First-principles data

crystal; symmetry; case; functional; remark; result; experiment
AuCu I; -; -; GGA-PBE; -; "lattice parameter a 2.832 Å; lattice parameter c 3.740 Å; ρ 14.42 g/cm³; mean NN distance 2.740 Å; closest atom–atom distance 2.740 Å"; "a = 2.8, c = 3.67 Å (X-ray diffraction); AuCu (tetra-auricupride, P4/mmm): density 15.03 g/cm³"
HfN4Nb2Ta; P3m1; (11-20) surface, 4.5 Å thin film; r²SCAN; -; E_vac − EF 4.05 eV; -
fluorite-type CoSi2; -; Bi_Si, 1 out of 16; PET-OMat-S (machine-learned potential); -; substitutional energy 2.98 eV; -
cubic perovskite BaMoO3; -; V_O^{×}, pure-element reservoirs, 40-atom supercell; r²SCAN; doubtful: the cell's symmetry or starting geometry may have kept it from a lower structure; formation energy E_f 6.15 eV; -
FeRu; Fd-3m; (001) surface, 7.3 Å thin film; GGA-PBEsol; "not the ground state; doubtful"; D(E) averaged from about 0.2 eV below to about 0.2 eV above EF 1.467 states/eV per atom; -
CoNiPd; P3m1; (11-20) surface, 3.9 Å thin film; revPBE; doubtful: it includes the strain energy of another functional's geometry; specific surface energy 1.92 J m-2; -
K3Nb2O9Ta; Amm2; -; GGA-PBEsol; -; conduction-band effective mass 0.45 m₀; -
epsilon-Cu3Sn; Pmmn; -; LDA; doubtful: it includes the strain energy of another functional's geometry; formation energy from the elements 0.03 eV/atom; formation enthalpy -32.8 kJ/mol (orthorhombic Cu3Ti type)
rutile HfO2; P42/mnm; (100) surface, 7.2 Å thin film; GGA-PBE; -; electron affinity (EA) 3.59 eV; HfO2 (phase not stated): electron affinity 2.7 eV
CoCuV; Imm2; (010) surface, 14.0 Å thin film; r²SCAN+rVV10; -; density of states at the Fermi energy 0.915 states/eV per atom; -
ε-FeSi; -; (001) surface, 6.6 Å thin film; GGA-PBE; doubtful: it includes the strain energy of another functional's geometry; specific surface energy 2.42 J m-2; -
CuPt-ordered As2GaIn; R3m; (11-20) surface, 6.2 Å thin film; GGA-PBE; -; calculated Eg (direct) 0.687 eV; Ga0.5In0.5As (alloy, F-43m): band gap 0.72 eV (polycrystal, 300 K, direct, n = 5e16 to 2.5e18 cm-3, photoconductivity)
AgAs2CuS2; Pmn21; -; PET-OMAD-S (machine-learned potential); without LO-TO splitting; highest-frequency Γ mode without LO–TO splitting 376 cm⁻¹; -
CHf2N; R-3m; -; r²SCAN; -; D(E) averaged from about 0.4 eV below to about 0.4 eV above EF 0.203 states/eV per atom; -
Bi4Sb2Te9; C2/m; 2D slab, 2 layers thick; r²SCAN+rVV10; -; ionization potential (IP) 5.14 eV; -
ReRu3; P63/mmc; (0001) surface, 8.6 Å film; optB88-vdW; doubtful: it includes the strain energy of another functional's geometry; specific surface energy 2.97 J m-2; -
ZrTi5N6; C2/m; neutral Ti vacancy (site 2 of 3), 36-atom cell, from the pure elements; GGA-PBE; doubtful: it includes the strain energy of another functional's geometry; formation energy E_f 3.44 eV; -
CdPtSb3; I4mm; 2D slab, 3 layers thick; r²SCAN; -; D(E) averaged from about 0.2 eV below to about 0.2 eV above EF 0.467 states/eV per atom; -
NbNiAl2; I-4m2; (100) surface, 5.7 Å film; GGA-PBE; -; D(E) averaged from about 0.2 eV below to about 0.2 eV above EF 0.728 states/eV per atom; -
C5Si3Ti2; P3m1; Sc_Ti (site 1 of 2), 1 out of 6; GGA-PBEsol; doubtful: it includes the strain energy of another functional's geometry; substitutional energy 1.36 eV; -
Cd2Zn3S3Se2; R3m; -; GGA-PBEsol; -; conduction-band effective mass 0.12 m₀; -
In2GaP2As; P3m1; -; GGA-PBE; doubtful: so small a gap may close between the k-points; calculated VBM–CBM gap 0.06 eV; -
HfSe4Zr; C2/m; 2D slab, thickness 1 layer; PBE+D3(BJ); -; energy of cleavage 0.44 J m-2; -
MoN2W; Imm2; (100) surface, 8.6 Å thin film; GGA-PBE; -; "mean NN distance 2.123 Å; film thickness t from the outermost nuclear positions 7.051 Å; closest atom–atom distance 2.079 Å"; -
Hf2Zr2S5Se3; Cm; -; PBE+D3(BJ); -; average interlayer distance d 5.899 Å; -
SiO2; -; (0001) film, about 7 Å thick; GGA-PBE; -; ionization potential (IP) 8.49 eV; -
O6SnTiZn2; R3; -; GGA-PBEsol; -; volume per atom 10.9 Å^3/atom; -
rock-salt CHf; -; (110) surface, 4.9 Å thin film; LDA; -; D(E) averaged from about 0.2 eV below to about 0.2 eV above EF 0.485 states/eV per atom; -
Ba2MoO8RuSr2; Amm2; -; LDA; -; "ρ 6.555 g/cm³; mean NN distance 2.136 Å; lattice parameter a 5.491 Å; b-axis length 5.494 Å; lattice parameter c 13.01 Å; average distance d_avg from Ru to the 6 nearest atoms 2.020 Å"; -
Au3K3Sb2; R-3m; Ba_K (14-fold site), 1 out of 12; GGA-PBEsol; -; "calculated widest gap in the density of states around EF 0.861 eV; calculated gap between the highest occupied and lowest unoccupied levels 0.000 eV"; -
MnO4V; Pmn21; (100) surface, 5.7 Å thin film; GGA-PBE; -; electron affinity (EA) 5.44 eV; -
AsGaInN; R3m; (11-20) surface, 3.8 Å thin film; GGA-PBE; -; calculated Eg (direct) 1.781 eV; -